How well do first-principles methods describe ErNiSn (Pnma)?

Volume. Calculations give 19.67 Å³/atom with r2SCAN and 19.98 Å³/atom with PBE. In the lab it is 19.88 Å³/atom (diffraction).